AM05 gives CsCl-type TmCd [Pm-3m] a G_iso of 30.8 GPa, an isotropic modulus of elasticity E of 80.1 GPa, an isotropic Poisson ratio ν of 0.300, an elastic constant C11 of 86.3 GPa, an elastic constant C12 of 57.2 GPa and an elastic constant C13 of 57.2 GPa. r2SCAN gives EuZnGeS4 [Fddd] a calculated energy band gap of 0.00 eV. Experiment gives EuZnGeS4 (orthorhombic, Fdd2) a band gap of 2.26 eV (single crystal). HSE06+D3 gives CaWO4 [I41/a] a highest zone-centre mode frequency (LO/TO splitting included) of 957 cm-1. r²SCANh predicts that alpha-MoSi2 has a K_0 of 229 GPa. When it is measured, the bulk modulus is 193.5 GPa (tetragonal, sample density 6.041 g/cm3, about 97% dense). revPBE predicts that fluorite-type SrCl2 [Fm-3m] has an atomic volume of 30.4 Å³/atom. In experiments on it, the volume is 28.23 Å³/atom (diffraction). revTPSS predicts that δ-Er2S3 has a formation energy from the elements of -2.15 eV per atom. r2SCAN predicts that sinoite (Si2ON2) has a K_0 of 136 GPa. CAM-B3LYP predicts that CsCu2I3 [Cmcm] (r2SCAN+rVV10 optimized structure) has a calculated E_g^dir of 6.00 eV. r²SCANh gives cubic KCoF3 a unit-cell parameter a of 4.048 Å. Experiment gives KCoF3 (Pm-3m) a = 4.069 Å. an optimally tuned hybrid with spin-orbit coupling gives CsInTe2 [C2/c] (r2SCAN+rVV10 optimized structure) a calculated E_g^dir of 2.69 eV. r²SCANh predicts that alpha-BiFeO3 has a K_0 of 107 GPa. As measured, BiFeO3 (R3c) has a bulk modulus of 100 GPa (powder, synchrotron XRD in a diamond anvil cell at room temperature). PBE+U predicts that K2Mn(SO4)2·2H2O [P-1] has a spin moment per Mn atom of 4.30 Bohr magnetons.